Relaxed structures from a DFT study of interstitial Pd in Sb2S3 (Pnma)

They can include metastable forms and reference structures, such as a clean host or a free molecule. Learned potentials proposed many of the starting structures, and made any amorphous part.

A periodic cell (PdS36Sb24, charge +4), relaxed in r2SCAN+rVV10 with forces of up to 0.18 eV/Å left:
61
Lattice="0 0 -11.2231 0 -11.4668 0 -11.522 0 0" pbc="T T T"
Sb -7.71 -10.191 -11.156
Sb -1.934 -7.631 -10.859
Sb -5.815 -6.853 -10.439
Sb -9.571 -6.834 -10.392
S -9.64 -1.381 -10.183
S -5.741 -1.412 -10.199
S -1.933 -1.341 -10.03
Pd -1.894 -5.353 -9.926
S -9.647 -9.134 -9.478
S -5.718 -9.133 -9.481
S -1.926 -9.49 -9.45
Sb -11.497 -2.477 -8.873
Sb -7.692 -2.45 -8.916
Sb -3.875 -2.497 -8.878
S -7.687 -6.207 -8.718
S -3.8 -6.108 -8.635
S -0.002 -6.082 -8.587
S -7.683 -0.458 -7.386
Sb -7.661 -8.324 -7.262
S -11.493 -0.48 -7.282
S -3.893 -0.486 -7.298
Sb -3.786 -8.221 -7.17
Sb -0.028 -8.228 -7.155
S -1.926 -3.414 -6.577
S -9.513 -3.435 -6.508
S -5.845 -3.446 -6.52
S -9.584 -7.168 -5.974
S -5.752 -7.152 -5.994
S -1.907 -7.165 -5.805
Sb -9.657 -1.122 -5.657
Sb -5.736 -1.132 -5.681
Sb -1.941 -1.191 -5.513
Sb -7.686 -4.624 -4.852
Sb -0.026 -4.548 -4.869
Sb -3.82 -4.561 -4.836
S -11.503 -10.016 -4.628
S -7.697 -9.988 -4.611
S -3.892 -10.032 -4.632
S -11.504 -2.285 -3.843
S -3.868 -2.293 -3.833
S -7.693 -2.456 -3.461
Sb -1.94 -8.958 -3.413
Sb -9.599 -8.884 -3.403
Sb -5.779 -8.921 -3.383
S -9.665 -5.342 -3.101
S -5.695 -5.335 -3.086
S -1.901 -5.173 -3.077
S -1.935 -11.036 -1.835
S -9.546 -10.905 -1.816
S -5.835 -10.937 -1.821
Sb -9.52 -3.312 -1.735
Sb -5.844 -3.279 -1.742
Sb -1.922 -3.152 -1.575
S -3.834 -8.087 -1.051
S -0.034 -8.102 -1.035
S -7.7 -7.925 -0.947
S -7.671 -4.257 -0.325
Sb -11.457 -10.53 -0.151
Sb -3.958 -10.533 -0.143
S -3.563 -4.359 -0.093
S -0.242 -4.323 -0.081

A periodic cell (PdS36Sb24, charge +4), relaxed in r2SCAN+rVV10 with forces of up to 0.16 eV/Å left:
61
Lattice="0 0 -11.2231 0 -11.4668 0 -11.522 0 0" pbc="T T T"
Sb -0.065 -10.454 -11.199
Sb -1.915 -7.278 -10.701
Sb -9.483 -6.917 -10.469
Sb -5.76 -6.866 -10.51
S -9.609 -1.402 -10.192
S -5.757 -1.401 -10.185
S -1.931 -1.431 -10.221
S -1.975 -9.424 -9.542
S -9.652 -9.187 -9.482
S -5.79 -9.16 -9.45
Sb -11.506 -2.463 -8.884
Sb -3.849 -2.485 -8.876
S -7.607 -6.287 -8.759
Sb -7.686 -2.44 -8.847
S -3.918 -6.227 -8.533
Pd -1.576 -6.16 -8.313
S -10.786 -5.986 -8.128
Sb -7.665 -8.491 -7.54
S -3.831 -0.5 -7.333
S -0.011 -0.489 -7.313
S -7.664 -0.445 -7.31
Sb -3.971 -8.404 -7.21
Sb -0.153 -8.949 -6.932
S -5.752 -3.403 -6.614
S -1.908 -3.425 -6.616
S -9.599 -3.334 -6.615
S -10.004 -7.042 -6.52
S -1.869 -7.143 -6.229
S -5.863 -7.331 -5.995
Sb -5.734 -1.168 -5.57
Sb -1.942 -1.199 -5.56
Sb -9.56 -1.164 -5.495
Sb -3.849 -4.558 -4.868
Sb -7.668 -4.536 -4.868
Sb -11.508 -4.505 -4.809
S -3.869 -9.938 -4.598
S -0.057 -9.945 -4.556
S -7.817 -9.829 -4.598
S -11.511 -2.271 -3.792
S -7.686 -2.295 -3.843
S -3.827 -2.321 -3.843
Sb -5.821 -8.723 -3.532
Sb -2.019 -8.896 -3.198
Sb -9.557 -8.831 -3.121
S -9.576 -5.272 -3.121
S -1.903 -5.273 -3.134
S -5.77 -5.223 -3.141
S -5.804 -10.82 -1.864
S -1.945 -10.994 -1.833
S -9.625 -10.933 -1.814
Sb -9.597 -3.327 -1.506
Sb -5.722 -3.262 -1.52
Sb -1.895 -3.316 -1.525
S -0.064 -8.1 -0.983
S -7.718 -7.99 -0.994
S -3.808 -8.032 -0.949
S -3.823 -4.404 -0.272
S -11.507 -4.423 -0.227
S -7.627 -4.368 -0.242
Sb -3.903 -10.498 -0.108
Sb -7.693 -10.359 -0.104

A periodic cell (PdS36Sb24), relaxed in r2SCAN+rVV10:
61
Lattice="0 0 -11.2231 0 -11.4668 0 -11.522 0 0" pbc="T T T"
Sb -5.819 -6.892 -10.473
Sb -2.05 -6.84 -10.486
Sb -9.594 -6.845 -10.39
S -9.649 -1.432 -10.192
S -5.823 -1.437 -10.195
S -1.98 -1.439 -10.157
S -1.891 -9.147 -9.593
S -9.609 -9.115 -9.411
S -5.781 -9.131 -9.431
Sb -3.92 -2.565 -8.913
Sb -7.736 -2.535 -8.948
Sb -0.036 -2.532 -8.895
S -7.687 -6.191 -8.66
S -3.849 -6.226 -8.691
S -0.056 -6.192 -8.713
S -7.726 -0.523 -7.423
S -3.893 -0.532 -7.424
S -0.036 -0.498 -7.403
Sb -7.702 -8.262 -7.225
Sb -3.863 -8.287 -7.182
Sb -11.518 -8.225 -7.23
S -1.962 -3.405 -6.657
S -9.637 -3.421 -6.625
S -5.813 -3.442 -6.646
S -9.62 -7.166 -5.93
S -5.738 -7.163 -5.939
S -1.932 -7.165 -5.894
Sb -9.629 -1.141 -5.654
Sb -5.785 -1.119 -5.664
Sb -1.965 -1.148 -5.654
Sb -3.997 -4.504 -4.972
Sb -7.766 -4.539 -4.868
Sb -0.05 -4.502 -4.881
S -4.05 -10.129 -4.708
S -7.712 -10.087 -4.649
S -0.005 -9.987 -4.55
S -7.728 -2.268 -3.894
S -3.898 -2.255 -3.934
S -0.035 -2.229 -3.908
Sb -1.956 -8.792 -3.473
Sb -5.822 -8.986 -3.423
Sb -9.596 -8.957 -3.296
S -9.651 -5.158 -3.119
S -5.796 -5.172 -3.141
S -1.988 -4.986 -3.147
Pd -1.135 -6.801 -2
S -9.55 -11.004 -1.794
S -5.792 -10.938 -1.774
S -1.938 -10.844 -1.769
Sb -5.779 -3.151 -1.621
Sb -9.61 -3.124 -1.61
Sb -1.946 -3.003 -1.502
S -11.165 -8.143 -1.015
S -3.946 -7.964 -0.965
S -7.681 -7.974 -0.947
S -7.693 -4.257 -0.357
S -3.83 -4.239 -0.337
S -0.032 -4.209 -0.347
Sb -0.076 -10.376 -0.04
Sb -7.711 -10.267 -0.034
Sb -3.871 -10.254 -0.039

A periodic cell (PdS36Sb24, charge +1, atomic moments summing to 0.8 μB), relaxed in r2SCAN+rVV10:
61
Lattice="0 0 -11.2231 0 -11.4668 0 -11.522 0 0" pbc="T T T"
Sb -9.594 -6.924 -10.494
Sb -5.772 -6.906 -10.427
Sb -1.899 -6.906 -10.416
S -9.621 -1.459 -10.184
S -5.77 -1.497 -10.208
S -1.949 -1.488 -10.214
S -9.6 -9.221 -9.513
S -5.96 -9.175 -9.413
S -1.728 -9.176 -9.402
Sb -3.853 -2.635 -8.975
Sb -7.695 -2.565 -8.909
Sb -0.018 -2.558 -8.915
Pd -3.855 -10.037 -8.767
S -11.478 -6.252 -8.713
S -7.717 -6.251 -8.714
S -3.84 -6.247 -8.701
S -3.844 -0.609 -7.424
S -7.682 -0.525 -7.414
S -0.016 -0.525 -7.409
Sb -11.467 -8.279 -7.179
Sb -7.703 -8.278 -7.183
Sb -3.825 -8.15 -6.991
S -9.601 -3.427 -6.636
S -5.763 -3.435 -6.631
S -1.917 -3.434 -6.625
S -9.581 -7.143 -5.887
S -5.811 -7.12 -5.894
S -1.823 -7.119 -5.891
Sb -5.803 -1.169 -5.655
Sb -9.612 -1.166 -5.648
Sb -1.894 -1.176 -5.638
Sb -11.516 -4.541 -4.866
Sb -7.682 -4.534 -4.87
Sb -3.835 -4.512 -4.849
S -3.855 -9.918 -4.619
S -7.684 -10.022 -4.539
S -0.032 -10.017 -4.536
S -11.519 -2.262 -3.898
S -7.687 -2.259 -3.899
S -3.844 -2.263 -3.866
Sb -9.617 -8.909 -3.292
Sb -5.798 -8.876 -3.301
Sb -1.911 -8.869 -3.288
S -9.597 -5.186 -3.129
S -5.762 -5.196 -3.125
S -1.903 -5.192 -3.123
S -9.61 -10.964 -1.799
S -5.75 -10.983 -1.841
S -1.939 -10.978 -1.842
Sb -9.586 -3.198 -1.562
Sb -5.757 -3.2 -1.579
Sb -1.894 -3.195 -1.571
S -7.67 -8.06 -1.002
S -3.844 -8.052 -0.968
S -0.016 -8.064 -1.003
S -11.489 -4.324 -0.321
S -7.673 -4.324 -0.323
S -3.818 -4.317 -0.345
Sb -3.852 -10.385 -0.244
Sb -11.49 -10.332 -0.018
Sb -7.737 -10.333 -0.022

A periodic cell (PdS72Sb48, charge +3, atomic moments summing to 0.8 μB), relaxed in r2SCAN+rVV10:
121
Lattice="0 11.4668 -11.2231 0 -11.4668 -11.2231 -11.522 0 -11.2231" pbc="T T T"
Sb -11.425 -2.454 -31.147
Sb -11.48 3.188 -29.566
Sb -9.532 -1.102 -28.147
S -7.677 1.431 -27.06
S -11.47 1.476 -26.978
S -11.476 -2.233 -26.375
S -7.711 -2.25 -26.412
Sb -9.547 2.566 -25.744
S -9.588 -5.178 -25.525
S -9.561 6.269 -25.509
S -5.744 0.481 -24.483
S -9.551 0.528 -24.216
Sb -5.753 -3.186 -23.986
Sb -9.575 -3.18 -23.945
S -11.51 -8.064 -23.433
S -11.455 3.447 -23.435
S -7.555 3.408 -23.429
Sb -3.775 1.172 -23.283
S -11.488 -4.308 -22.733
S -7.665 -4.284 -22.713
S -7.638 7.141 -22.73
Sb -11.461 1.157 -22.488
Sb -11.379 -10.291 -22.409
Sb -7.666 1.16 -22.437
Sb -9.558 -6.931 -21.749
Sb -9.406 4.536 -21.746
Sb -5.601 4.463 -21.615
S -9.577 -1.441 -21.371
S -2.238 -1.251 -21.372
S -9.548 9.99 -21.368
S -5.734 -1.462 -21.345
Pd -3.784 0.53 -20.86
S -9.465 2.242 -20.758
S -9.597 -9.219 -20.744
S -5.619 2.135 -20.618
S -1.849 2.225 -20.554
Sb -11.497 -2.551 -20.142
Sb -7.607 8.906 -20.146
S -7.673 -6.26 -19.964
Sb -3.857 -2.639 -20.044
Sb -7.687 -2.521 -20.044
S -7.515 5.096 -19.958
S -11.381 5.213 -19.964
S -11.489 -6.279 -19.929
S -3.787 -6.212 -19.935
S -3.775 5.191 -19.855
S -7.592 10.967 -18.66
S -7.695 -0.497 -18.554
S -3.876 -0.515 -18.621
S -0.027 -0.375 -18.595
Sb -11.4 3.2 -18.451
Sb -7.67 -8.261 -18.448
Sb -7.596 3.123 -18.295
Sb -3.769 3.19 -18.279
S -9.687 8.152 -18.075
S -5.707 8.025 -17.864
S -9.585 -3.431 -17.83
S -5.755 -3.415 -17.804
S -1.898 -3.389 -17.837
S -5.737 -7.207 -17.187
S -9.502 4.31 -17.159
S -9.551 -7.139 -17.138
S -5.721 4.3 -17.078
S -1.847 4.32 -17.084
Sb -9.654 -1.162 -16.85
Sb -5.732 10.299 -16.898
Sb -1.852 -1.162 -16.767
Sb -5.861 -1.184 -16.743
Sb -3.806 6.939 -16.155
Sb -3.864 -4.538 -16.052
Sb -11.504 -4.563 -16.037
Sb -7.702 -4.571 -16.037
Sb -0.024 -4.547 -16.045
Sb -7.637 6.885 -15.985
S -3.785 -9.954 -15.927
S -11.414 1.434 -15.836
S -7.624 1.452 -15.742
S -3.788 1.475 -15.749
S -11.508 -2.299 -15.051
S -7.666 -2.275 -15.075
S -3.817 -2.281 -15.068
S -3.838 9.16 -15.09
Sb -5.735 -8.776 -14.825
Sb -1.826 -8.799 -14.792
Sb -9.547 2.546 -14.485
Sb -5.696 2.578 -14.48
Sb -1.877 2.583 -14.481
S -5.735 -5.218 -14.326
S -1.856 -5.199 -14.34
S -1.905 6.243 -14.331
S -5.802 6.27 -14.325
S -1.823 -10.992 -13.278
S -9.541 0.506 -12.979
S -5.689 0.523 -12.989
S -1.866 0.533 -12.992
Sb -1.93 8.266 -12.871
Sb -1.891 -3.177 -12.751
Sb -9.6 -3.192 -12.714
Sb -5.72 -3.207 -12.749
S -3.763 -7.959 -12.452
S -7.638 3.425 -12.215
S -3.776 3.459 -12.214
S -3.858 7.155 -11.566
S -3.779 -4.34 -11.548
S -0.029 7.223 -11.516
Sb -7.588 1.141 -11.257
Sb -3.773 1.188 -11.241
Sb -5.681 4.575 -10.458
Sb -1.767 4.593 -10.464
Sb -1.848 -6.961 -10.353
S -5.677 -1.463 -10.212
S -1.87 -1.456 -10.207
S -5.704 2.31 -9.457
S -1.852 2.333 -9.449
Sb -3.79 -2.556 -8.926
S -3.776 -0.531 -7.411
S -0.01 -0.535 -7.38
Sb -3.762 3.166 -7.336
S -1.895 -3.461 -6.579
S -1.817 4.264 -5.978
Sb -1.923 -1.176 -5.615

A periodic cell (PdS36Sb24, charge +3, atomic moments summing to 0.8 μB), relaxed in r2SCAN+rVV10 with forces of up to 0.11 eV/Å left:
61
Lattice="0 0 -11.2231 0 -11.4668 0 -11.522 0 0" pbc="T T T"
Sb -7.566 -10.249 -11.067
Sb -9.489 -6.938 -10.414
Sb -5.649 -6.911 -10.394
Sb -1.768 -6.773 -10.359
S -2.117 -1.779 -10.253
S -5.865 -1.556 -10.162
S -9.722 -1.482 -10.179
Pd -2.016 -11.108 -9.465
S -9.555 -9.246 -9.46
S -5.608 -9.241 -9.492
S -1.801 -8.873 -8.957
Sb -4.052 -2.812 -8.874
Sb -0.047 -2.685 -8.901
Sb -7.816 -2.618 -8.93
S -7.584 -6.314 -8.655
S -11.344 -6.184 -8.611
S -3.837 -6.18 -8.617
S -0.428 -0.403 -7.781
S -3.887 -0.587 -7.543
S -7.761 -0.541 -7.409
Sb -7.588 -8.269 -7.055
Sb -11.39 -8.243 -7.098
Sb -3.765 -8.222 -7.111
S -5.841 -3.461 -6.681
S -1.986 -3.472 -6.651
S -9.77 -3.375 -6.687
S -1.823 -7.175 -5.842
Sb -5.858 -1.187 -5.763
S -5.744 -7.16 -5.747
S -9.391 -7.147 -5.748
Sb -2.048 -1.18 -5.731
Sb -9.556 -1.223 -5.547
Sb -3.949 -4.535 -4.882
Sb -0.09 -4.533 -4.889
Sb -7.775 -4.591 -4.789
S -11.453 -10.017 -4.566
S -3.791 -10.028 -4.577
S -7.586 -10.094 -4.379
S -7.777 -2.153 -3.969
S -0.071 -2.285 -3.856
S -3.917 -2.243 -3.94
Sb -1.842 -8.89 -3.384
Sb -9.548 -8.891 -3.265
Sb -5.66 -8.866 -3.313
S -2.009 -5.23 -3.163
S -9.636 -5.169 -3.093
S -5.892 -5.116 -3.121
S -1.849 -10.976 -1.842
Sb -1.974 -3.196 -1.756
S -9.572 -10.974 -1.74
S -5.528 -10.964 -1.651
Sb -9.649 -3.17 -1.527
Sb -5.841 -3.142 -1.437
S -7.602 -8.052 -0.951
S -0.019 -8.004 -0.873
S -3.623 -7.94 -0.883
S -3.9 -4.315 -0.359
S -0.065 -4.292 -0.379
S -7.736 -4.329 -0.266
Sb -3.699 -10.236 -0.173
Sb -11.386 -10.334 -0.129

A periodic cell (PdS36Sb24, charge +3, atomic moments summing to 0.8 μB), relaxed in r2SCAN+rVV10 with forces of up to 0.14 eV/Å left:
61
Lattice="0 0 -11.2231 0 -11.4668 0 -11.522 0 0" pbc="T T T"
Sb -7.733 -10.254 -11.038
Sb -9.641 -6.928 -10.38
Sb -5.812 -6.94 -10.397
Sb -1.972 -6.78 -10.318
S -1.943 -1.782 -10.264
S -9.62 -1.516 -10.191
S -5.74 -1.536 -10.208
S -5.727 -9.252 -9.456
S -9.694 -9.249 -9.454
Pd -1.933 -11.136 -9.404
Sb -7.681 -2.624 -8.967
S -1.922 -8.88 -8.915
Sb -11.435 -2.752 -8.89
Sb -3.921 -2.792 -8.923
S -7.703 -6.316 -8.638
S -11.455 -6.185 -8.584
S -3.949 -6.204 -8.594
S -3.661 -0.539 -7.678
S -0.204 -0.49 -7.695
S -7.654 -0.532 -7.462
Sb -11.498 -8.231 -7.063
Sb -3.877 -8.242 -7.059
Sb -7.69 -8.269 -7.029
S -1.89 -3.472 -6.667
S -9.636 -3.386 -6.739
S -5.697 -3.43 -6.737
S -1.927 -7.176 -5.809
S -5.859 -7.156 -5.726
S -9.495 -7.145 -5.718
Sb -9.478 -1.179 -5.689
Sb -5.782 -1.204 -5.736
Sb -1.903 -1.182 -5.735
Sb -11.457 -4.516 -4.913
Sb -3.805 -4.533 -4.912
Sb -7.628 -4.578 -4.828
S -3.903 -10.031 -4.538
S -0.029 -10.025 -4.543
S -7.716 -10.092 -4.345
S -7.647 -2.108 -4.061
S -3.829 -2.261 -3.94
S -11.488 -2.248 -3.933
Sb -9.669 -8.873 -3.269
Sb -1.961 -8.908 -3.343
Sb -5.773 -8.886 -3.249
S -1.887 -5.211 -3.198
S -9.503 -5.1 -3.131
S -5.788 -5.126 -3.14
S -1.954 -10.987 -1.812
Sb -1.869 -3.182 -1.787
S -9.726 -10.956 -1.675
S -5.687 -10.964 -1.658
Sb -5.739 -3.15 -1.49
Sb -9.541 -3.131 -1.491
S -7.71 -8.056 -0.919
S -0.15 -7.98 -0.855
S -3.744 -7.988 -0.837
S -11.47 -4.302 -0.418
S -3.786 -4.302 -0.399
S -7.637 -4.33 -0.28
Sb -3.882 -10.29 -0.082
Sb -0.051 -10.289 -0.131

A periodic cell (PdS36Sb24, charge -2), relaxed in r2SCAN+rVV10 with forces of up to 0.17 eV/Å left:
61
Lattice="0 0 -11.2231 0 -11.4668 0 -11.522 0 0" pbc="T T T"
Sb -3.863 -10.269 -11.189
Sb -0.034 -10.303 -11.218
Sb -5.812 -6.913 -10.552
Sb -1.939 -6.918 -10.484
S -6.081 -1.304 -10.499
S -1.643 -1.3 -10.479
Sb -9.596 -6.899 -10.427
S -9.613 -1.414 -10.232
Pd -3.863 -1.087 -9.674
S -5.783 -9.156 -9.501
S -1.916 -9.2 -9.484
S -9.608 -9.138 -9.394
Sb -3.268 -3.572 -9.196
Sb -0.268 -2.941 -9.233
Sb -7.712 -2.459 -9.079
S -3.852 -6.342 -8.73
S -7.677 -6.207 -8.709
S -0.015 -6.245 -8.685
S -0.063 -0.586 -7.385
S -7.682 -0.484 -7.412
S -3.877 -0.422 -7.305
Sb -11.499 -8.265 -7.165
Sb -7.663 -8.235 -7.206
Sb -3.818 -8.337 -6.99
S -9.544 -3.446 -6.517
S -5.764 -3.441 -6.488
S -1.986 -3.413 -6.466
S -9.576 -7.149 -5.925
S -5.731 -7.111 -5.904
S -1.904 -7.119 -5.894
Sb -9.714 -1.13 -5.744
Sb -5.736 -1.107 -5.694
Sb -1.966 -1.058 -5.715
Sb -11.462 -4.523 -4.789
Sb -7.642 -4.492 -4.785
Sb -3.851 -4.488 -4.824
S -7.696 -9.951 -4.546
S -3.882 -9.879 -4.502
S -0.045 -9.94 -4.524
S -11.503 -2.255 -3.812
S -3.868 -2.257 -3.752
S -7.67 -2.297 -3.654
Sb -9.622 -8.899 -3.252
Sb -5.844 -8.804 -3.232
Sb -1.922 -8.809 -3.208
S -1.868 -5.181 -3.077
S -9.639 -5.178 -3.02
S -5.74 -5.199 -3.011
S -9.612 -10.952 -1.808
S -5.775 -10.872 -1.77
S -1.929 -10.879 -1.756
Sb -1.89 -3.091 -1.689
Sb -9.554 -3.083 -1.556
Sb -5.824 -3.074 -1.641
S -11.52 -7.996 -1.012
S -7.704 -7.988 -0.993
S -3.845 -7.909 -1.025
S -3.721 -4.351 -0.368
S -7.695 -4.259 -0.309
S -0.01 -4.281 -0.287
Sb -7.685 -10.378 -0.004

A periodic cell (PdS36Sb24, charge +4), relaxed in HSE06:
61
Lattice="0 0 -11.2231 0 -11.4668 0 -11.522 0 0" pbc="T T T"
Sb -11.439 -10.321 -11.219
Sb -9.554 -6.997 -10.58
Sb -5.68 -7.045 -10.384
Sb -1.915 -7.027 -10.372
S -9.625 -1.422 -10.106
S -5.451 -1.225 -10.117
S -2.201 -1.249 -10.102
Pd -3.82 -10.968 -9.667
S -9.581 -9.295 -9.593
S -5.645 -9.354 -9.366
S -1.981 -9.349 -9.36
S -7.617 -6.425 -8.783
S -0.007 -6.41 -8.773
Sb -3.844 -2.638 -8.785
S -3.811 -6.273 -8.659
Sb -11.495 -2.37 -8.724
Sb -7.754 -2.37 -8.707
S -3.843 -0.539 -7.385
S -7.637 -0.38 -7.303
S -0.055 -0.385 -7.298
Sb -11.449 -8.32 -7.134
Sb -7.681 -8.323 -7.124
Sb -3.798 -8.261 -7.146
S -9.594 -3.231 -6.942
S -5.769 -3.375 -6.597
S -1.913 -3.374 -6.592
S -9.558 -7.154 -5.966
S -5.787 -7.195 -5.898
S -1.809 -7.198 -5.897
Sb -9.605 -1.072 -5.657
Sb -5.827 -1.176 -5.507
Sb -1.858 -1.175 -5.506
Sb -3.842 -4.481 -4.952
Sb -7.663 -4.561 -4.766
Sb -0.011 -4.557 -4.768
S -11.461 -10.02 -4.552
S -7.733 -10.027 -4.556
S -3.85 -9.912 -4.638
S -7.727 -2.251 -3.941
S -3.847 -2.312 -3.858
S -11.472 -2.248 -3.94
Sb -5.802 -8.79 -3.516
Sb -1.877 -8.798 -3.508
Sb -9.595 -8.924 -3.243
S -5.8 -5.188 -3.168
S -1.87 -5.184 -3.169
S -9.6 -5.147 -3.082
S -5.783 -10.996 -2.022
S -1.876 -10.998 -2.03
S -9.586 -10.959 -1.75
Sb -5.748 -3.248 -1.57
Sb -1.917 -3.245 -1.571
Sb -9.589 -3.215 -1.439
S -3.821 -7.989 -1.218
S -7.62 -8.093 -0.955
S -0.021 -8.094 -0.964
Sb -3.826 -10.299 -0.863
S -3.831 -4.365 -0.383
S -7.644 -4.304 -0.273
S -0.016 -4.282 -0.256
Sb -7.737 -10.338 -0.015

A periodic cell (PdS36Sb24, charge +3, net moment 1 μB), relaxed in HSE06 with forces of up to 0.12 eV/Å left:
61
Lattice="0 0 -11.2231 0 -11.4668 0 -11.522 0 0" pbc="T T T"
Sb -11.416 -10.277 -11.16
Sb -9.443 -6.97 -10.575
Sb -5.6 -7.032 -10.384
Sb -1.782 -6.956 -10.369
S -5.716 -1.458 -10.144
S -9.611 -1.448 -10.098
S -2.264 -1.259 -10.137
Pd -3.818 -10.96 -9.628
S -9.545 -9.272 -9.591
S -5.629 -9.328 -9.382
S -1.856 -9.229 -9.366
S -7.582 -6.408 -8.773
Sb -3.884 -2.637 -8.847
Sb -7.697 -2.492 -8.832
S -11.428 -6.316 -8.744
S -3.773 -6.266 -8.668
Sb -11.464 -2.432 -8.686
S -3.897 -0.562 -7.416
S -7.678 -0.489 -7.355
S -0.099 -0.402 -7.324
Sb -11.424 -8.264 -7.158
Sb -3.752 -8.258 -7.158
Sb -7.661 -8.323 -7.124
S -9.751 -3.277 -6.855
S -5.778 -3.404 -6.59
S -1.95 -3.392 -6.563
S -9.519 -7.151 -5.933
S -5.755 -7.208 -5.915
S -1.796 -7.18 -5.907
Sb -9.65 -1.095 -5.69
Sb -5.894 -1.188 -5.561
Sb -1.906 -1.187 -5.493
Sb -3.866 -4.483 -4.928
Sb -7.687 -4.557 -4.757
Sb -0.046 -4.527 -4.817
S -7.697 -10.032 -4.564
S -3.828 -9.916 -4.643
S -11.454 -10.018 -4.55
S -7.767 -2.241 -3.962
S -0.015 -2.237 -3.919
S -3.876 -2.31 -3.847
Sb -5.77 -8.801 -3.515
Sb -1.863 -8.827 -3.459
Sb -9.575 -8.941 -3.244
S -5.843 -5.179 -3.156
S -1.897 -5.171 -3.165
S -9.622 -5.13 -3.089
S -5.754 -10.976 -1.994
S -1.868 -10.988 -2.011
S -9.559 -10.951 -1.731
Sb -1.944 -3.226 -1.596
Sb -9.624 -3.207 -1.452
Sb -5.779 -3.227 -1.541
S -3.782 -7.958 -1.178
S -11.497 -8.074 -0.963
S -7.589 -8.086 -0.954
Sb -3.798 -10.269 -0.799
S -3.862 -4.352 -0.388
S -7.684 -4.31 -0.273
S -0.038 -4.273 -0.277
Sb -7.686 -10.335 -0.013

A periodic cell (PdS36Sb24, charge +2), relaxed in HSE06:
61
Lattice="0 0 -11.2231 0 -11.4668 0 -11.522 0 0" pbc="T T T"
Sb -11.315 -10.194 -11.121
Sb -9.262 -6.948 -10.535
Sb -5.425 -7.069 -10.387
Sb -1.575 -6.835 -10.347
S -5.985 -1.631 -10.129
S -9.745 -1.463 -10.114
S -2.276 -1.335 -10.103
Pd -3.674 -10.973 -9.527
S -9.442 -9.241 -9.546
S -5.492 -9.371 -9.384
S -1.629 -9.041 -9.307
Sb -7.887 -2.64 -8.865
S -7.439 -6.432 -8.761
Sb -4.072 -2.664 -8.836
Sb -0.171 -2.39 -8.78
S -11.257 -6.19 -8.697
S -3.677 -6.248 -8.652
S -7.837 -0.598 -7.367
S -3.981 -0.591 -7.416
S -0.173 -0.426 -7.308
Sb -3.653 -8.257 -7.181
Sb -11.358 -8.215 -7.228
Sb -7.568 -8.323 -7.078
S -9.84 -3.373 -6.648
S -5.866 -3.426 -6.609
S -2.045 -3.416 -6.563
S -5.647 -7.226 -5.888
S -1.729 -7.189 -5.906
S -9.387 -7.138 -5.892
Sb -6.043 -1.209 -5.595
Sb -9.761 -1.147 -5.639
Sb -2.05 -1.207 -5.515
Sb -0.137 -4.514 -4.879
Sb -7.831 -4.55 -4.78
Sb -3.99 -4.528 -4.844
S -3.754 -9.938 -4.627
S -11.381 -10.007 -4.534
S -7.609 -10.032 -4.537
S -0.152 -2.268 -3.869
S -7.82 -2.236 -3.917
S -3.977 -2.31 -3.835
Sb -5.671 -8.813 -3.485
Sb -1.793 -8.843 -3.435
Sb -9.503 -8.92 -3.255
S -5.922 -5.184 -3.121
S -2.029 -5.207 -3.135
S -9.709 -5.124 -3.104
S -1.797 -10.974 -1.979
S -5.647 -10.958 -1.924
S -9.49 -10.915 -1.706
Sb -2.051 -3.234 -1.65
Sb -9.711 -3.193 -1.488
Sb -5.87 -3.237 -1.5
S -3.653 -7.942 -1.146
S -11.407 -8.012 -0.975
S -7.476 -8.082 -0.947
Sb -3.687 -10.26 -0.685
S -7.809 -4.341 -0.281
S -3.945 -4.32 -0.328
S -0.119 -4.231 -0.301
Sb -7.571 -10.344 -0.015

A periodic cell (PdS36Sb24, charge +1, net moment 1 μB), relaxed in HSE06 with forces of up to 0.15 eV/Å left:
61
Lattice="0 0 -11.2231 0 -11.4668 0 -11.522 0 0" pbc="T T T"
Sb -9.604 -6.951 -10.544
Sb -5.793 -6.874 -10.313
Sb -1.893 -6.868 -10.347
S -9.616 -1.445 -10.151
S -5.779 -1.425 -10.079
S -1.93 -1.421 -10.09
S -2.048 -9.166 -9.567
S -5.668 -9.177 -9.544
S -9.608 -9.14 -9.473
Sb -7.697 -2.539 -8.911
Sb -0.011 -2.532 -8.917
Sb -3.855 -2.497 -8.782
S -7.656 -6.269 -8.704
S -0.033 -6.27 -8.717
S -3.848 -6.225 -8.607
S -11.484 -0.583 -7.335
S -7.718 -0.583 -7.339
S -3.835 -0.519 -7.295
Sb -7.656 -8.296 -7.15
Sb -0.009 -8.29 -7.162
Sb -3.833 -8.239 -7.119
S -5.757 -3.431 -6.568
S -1.903 -3.433 -6.557
S -9.576 -3.512 -6.508
S -9.595 -7.173 -5.994
S -5.774 -7.193 -5.887
S -1.884 -7.19 -5.892
Sb -9.598 -1.178 -5.642
Sb -5.778 -1.196 -5.586
Sb -1.905 -1.191 -5.589
Sb -7.687 -4.55 -4.824
Sb -11.477 -4.548 -4.821
Sb -3.817 -4.537 -4.778
S -11.471 -10.091 -4.639
S -7.797 -10.095 -4.641
S -3.862 -10.044 -4.56
S -11.519 -2.319 -3.83
S -7.649 -2.323 -3.832
S -3.835 -2.27 -3.847
Sb -9.624 -9.003 -3.371
Sb -5.805 -9.036 -3.282
Sb -1.921 -9.03 -3.301
S -9.58 -5.183 -3.086
S -5.66 -5.159 -2.985
S -1.96 -5.145 -3.006
S -5.868 -11.022 -1.763
S -1.848 -11.005 -1.76
S -9.631 -10.911 -1.726
Sb -5.813 -3.064 -1.632
Sb -1.799 -3.056 -1.641
Sb -9.566 -3.194 -1.548
S -3.872 -8.375 -1.434
S -7.664 -8.002 -0.952
S -0.041 -7.993 -0.939
Pd -3.866 -6.173 -0.921
S -11.502 -4.235 -0.313
S -7.633 -4.242 -0.307
S -3.797 -3.953 -0.294
Sb -3.87 -10.39 -0.02
Sb -7.726 -10.272 -0.018
Sb -0.019 -10.269 -0.01
